When rock-salt ScN (Fm-3m) is calculated with optB88-vdW, the volume is 11.4 Å³/atom. Experimentally, it has a volume of 10.94 Å³/atom (diffraction). When Heusler Ni2HfAl (Fm-3m) is calculated with rev-vdW-DF2, the volume is 13.9 Å³/atom.